Calculations on K2PtH4 (I4/mmm) (-2.4% axial strain along [100] at fixed cross-section) with DFT-PBEsol yield a lowest zone-centre optic mode frequency (negative when imaginary) of 94.07 cm⁻¹, an ε∞ (isotropic average) of 2.999 and a mean long-wavelength refractive index of 1.732.

Calculations on TiTaC2 (P4/mmm) with DFT-r2SCAN yield an electronic density of states near the Fermi level (within about 0.2 eV) of 0.280 states/eV per atom, a ⟨vF⟩ of 7.204 10⁵ m/s, a Voigt–Reuss–Hill shear modulus of 229.8 GPa, a VRH Young's modulus of 550.9 GPa, an elastic constant C11 of 600.1 GPa and an elastic constant C12 of 187.3 GPa.

Calculations on CsLaZr2O6 (Amm2) ([010] axis strained uniaxially by -3%) with DFT-PBE yield a hole effective mass (harmonic mean over directions) of 1.427 m_e, a strain energy of 8.931 meV per atom and a σ (uniaxial, tension positive) of -6.394 GPa.

Calculations on zinc-blende AlAs (F-43m) (-1% biaxial strain in the (001) plane) with DFT-PBE yield a strain energy of 1.640 meV per atom and a mean in-plane normal stress in the tension-positive convention of -1.108 GPa.

With PET-OMat-S (machine-learned potential), we obtain for BaMn2SnO6 (P4/mmm) a lowest zone-centre optic mode frequency (negative when imaginary) of -162.8 cm⁻¹.

Calculations on a sheet of InTe with PBE+D4 yield an electron affinity of 3.48 eV.

With DFT-PBE, we obtain for InAlN2 (P3m1) (at the lattice parameters of ScAlN2) a Voigt–Reuss–Hill shear modulus of 66.68 GPa, a VRH Young's modulus of 179.1 GPa, an elastic constant C11 of 280.2 GPa, an elastic constant C12 of 136.8 GPa and an elastic constant C13 of 142.2 GPa.

Calculations on PdCd2Al (Pm) with DFT-PBEsol yield an atomic volume of 18.3 Å^3/atom.

Calculations on BaSrHf2S6 (P-6m2) with DFT-PBE yield a ΔEf of -1.73 eV per atom.

Calculations on InGa3O6 (Cm) (+3% biaxial strain in the (001) plane) with HSE06@PBE yield a theoretical bandgap energy of 2.83 eV. Measurements on In0.5Ga1.5O3 (alloy, monoclinic beta-Ga2O3 type (dominant), C2/m) find a band gap of 4.55 eV (film).

With mBJ, we obtain for SnGeSi2O8 (Immm) a hole effective mass (harmonic mean over directions) of 1.562 m_e.

Calculations on MgCdZn3O5 (R3m) with SevenNet-l3i5+D3(BJ) (machine-learned potential) yield a Voigt–Reuss–Hill shear modulus of 31.27 GPa, a VRH Young's modulus of 86.68 GPa, an elastic constant C11 of 179.3 GPa, an elastic constant C12 of 99.15 GPa, an elastic constant C13 of 91.11 GPa and an elastic constant C33 of 224.8 GPa.